crystal; symmetry; case; theory; cell volume per atom [Å³ per atom]; lab value
PtCu₃Sn₄; No. 10; +2% biaxial strain in the (010) plane; DFT-PBE; 20; -
Ca₃O₂Se; No. 139; -; MACE-MPA-0 (machine-learned potential); 19; -
Sr₂Cl₂BrI; No. 160; +2.4% biaxial strain in the (0001) plane; PET-MAD-S 1.6+D3(BJ) (machine-learned potential); 34; -
magnesium orthogermanate; No. 164; +0.8% uniaxial strain along [11-20]; PET-MAD-S 1.6+D3(BJ) (machine-learned potential); 11; unstrained Mg2GeO4 (Fd-3m): volume 10.01 Å³/atom (diffraction)
L12 scandium trialuminide; No. 221; -; DFT-PBE; 17; -
TaNbC2; R-3m; +2.25% uniaxial strain along [0001]; DFT-PBE; 11; -
titanium monocarbide; No. 194; -; DFT-PBE; 12; TiC (Fm-3m): volume 10.13 Å³/atom (diffraction)
HfTiO₂; No. 174; -; DFT-PBEsol; 11; -